| Compound | Symmetry | System | experiment | Functional | Calculated band gap [eV] |
|---|---|---|---|---|---|
| Rb4H4TeSSe2 | Cm | - | - | HSE12s | 3.61 |
| SrCu2GeSi | I4mm | - | - | HISS | 0.00 |
| Hg5S2Te3 | Imm2 | on the lattice of Cd5S2Te3 | - | r²SCANh | 0.00 |
| BaMg2O3 (barium magnesium oxide) | Immm | (100)-plane biaxial strain: +1.6%, cell clamped out of plane | - | PBE0 | 5.43 |
| RbBrF2 | R-3m | (0001) plane strained biaxially by -0.75% | - | vdW-DF-cx | 2.58 |
| CsPbTlCl6 (cesium lead thallium chloride) | P312 | - | - | HISS | 3.49 |
| BaZrSi2O7 | C2 | at the lattice parameters of SrZrSi2O7 | - | PBE0 | 7.03 |
| ZrTiTa4Mo6 | C2/m | at 2.5 GPa | - | LDA | 0.00 |
| NaLi2InP2 | P-3m1 | - | - | HSE | 1.06 |
| Sc3AlN4 (scandium aluminum nitride) | Pm-3m | external pressure of 2 GPa | - | WC | 0.31 |
| MnP-type NiSi | Pnma | +2% uniaxial strain along [100], other dimensions held | unstrained NiSi (Pnma): band gap 0 eV (a metal, no gap) | r²SCAN+rVV10 | 0.00 |
| CdHgSeTe | Pm | - | - | LDA | 0.00 |